Simulation summary

When Cu₂AlBTe₄ (I4̄, tetragonal) is calculated with r²SCAN, the formation energy from the elements is -0.14 eV/atom.

When Li5Mn9TiO20 (P-1) is calculated with r²SCAN+U, the formation energy from the elements is -2.18 eV/atom.

We ran r²SCAN on zinc blende gallium nitride and found that its formation energy from the elements is -0.65 eV/atom. As measured, GaN (P63mc) has a formation enthalpy of -37.7 kcal/mol (N2 equilibrium pressure).

We ran r²SCAN on Na3CaTbMo4O16 (P-1) and found that its formation energy from the elements is -2.55 eV/atom.

We ran r²SCANh on ZnSn₇Nb₈O₂₈ (C2, monoclinic) and found that its formation energy from the elements is -2.27 eV/atom.

When Sr₂Zn₂As₃ (C2/m, monoclinic) is calculated with r²SCAN, the formation energy from the elements is -0.95 eV/atom.

We ran r²SCAN on Mg₂PtGe (P6₃/mmc, hexagonal) and found that its formation energy from the elements is -0.61 eV/atom.

When Nb2Te (P21/m) is calculated with r²SCAN+D4, the formation energy from the elements is -0.31 eV/atom.

We ran r²SCAN on Zr₅CuPb₃ (P6₃/mcm, hexagonal) and found that its formation energy from the elements is -0.39 eV/atom.

When ScGeTe₄ (Cmc2₁, orthorhombic) is calculated with rev-vdW-DF2, the formation energy from the elements is -0.51 eV/atom.

We ran r²SCAN on Ti₈Sb (I4/mmm, tetragonal) and found that its formation energy from the elements is -0.15 eV/atom.

When CaAs₂O₆ (P3̄1m, trigonal) is calculated with HSE, the formation energy from the elements is -1.83 eV/atom.

We ran rev-vdW-DF2 on SbAsTe3 (R3m) and found that its formation energy from the elements is -0.05 eV/atom.

We ran HSE06+D3 on ordered CdSe₀.₂₅S₀.₇₅ (Pmn2₁, orthorhombic) and found that its formation energy from the elements is -0.73 eV/atom.

We ran r²SCAN+rVV10 on CuPt-ordered In2SbAs (R3m) and found that its formation energy from the elements is -0.25 eV/atom.

When β-strontium imide is calculated with r²SCAN+rVV10, the formation energy from the elements is -0.87 eV/atom.

When Zn2Te3O8 (C2/c) is calculated with r²SCAN+rVV10, the formation energy from the elements is -1.33 eV/atom. Experiment gives it a formation enthalpy of -1722 kJ/mol, or -1.373 eV/atom (powder, 298.15 K, acid-solution calorimetry in 5 N HCl).

We ran r²SCAN on Co₁₃Ni₂ (P1̄, triclinic) and found that its formation energy from the elements is 0.01 eV/atom.

We ran r²SCAN on Zr4NiP (P4/nbm) and found that its formation energy from the elements is -0.72 eV/atom.

When Sc₃GaO₆ (R3̄, rhombohedral) is calculated with HSE, the formation energy from the elements is -3.28 eV/atom.

We ran r²SCAN+rVV10 on ordered MgSnAs₀.₅P₁.₅ (C2, monoclinic) and found that its formation energy from the elements is -0.40 eV/atom.

We ran r²SCAN on NbRh (P4/mmm, tetragonal) and found that its formation energy from the elements is -0.45 eV/atom.

When NdCu₂Mn₅O₁₂ (Immm, orthorhombic) is calculated with r²SCAN, the formation energy from the elements is -2.05 eV/atom.

We ran r²SCAN on Mg2Pd5Te (Pbam) and found that its formation energy from the elements is -0.56 eV/atom.

We ran r²SCAN on Nb₁₀Ge₆S (P3̄1m, trigonal) and found that its formation energy from the elements is -0.62 eV/atom.

When Mg₁₆HfSn₇Ge₈P₃₂ (I4̄, tetragonal) is calculated with r²SCANh, the formation energy from the elements is -0.43 eV/atom.

We ran HSE06+D3 on Cu₂BeGeSe₄ (I4̄2m, tetragonal) and found that its formation energy from the elements is -0.44 eV/atom.

When Fe₅Co₄ (I4/mmm, tetragonal) is calculated with r²SCAN, the formation energy from the elements is -0.15 eV/atom.

When L12-ordered Cu₃Ag is calculated with r²SCAN, the formation energy from the elements is 0.10 eV/atom.

We ran r²SCAN on V₃GeC (Cmcm, orthorhombic) and found that its formation energy from the elements is -0.54 eV/atom.

We ran HSE on zabuyelite (Li2CO3) (C2/c) and found that its formation energy from the elements is -1.98 eV/atom. In experiments on it, the formation enthalpy is -290.64 kcal/mol, or -2.1006 eV/atom (298.15 K).

We ran r²SCAN on Tb₃InC (Pm3̄m, cubic) and found that its formation energy from the elements is -0.66 eV/atom.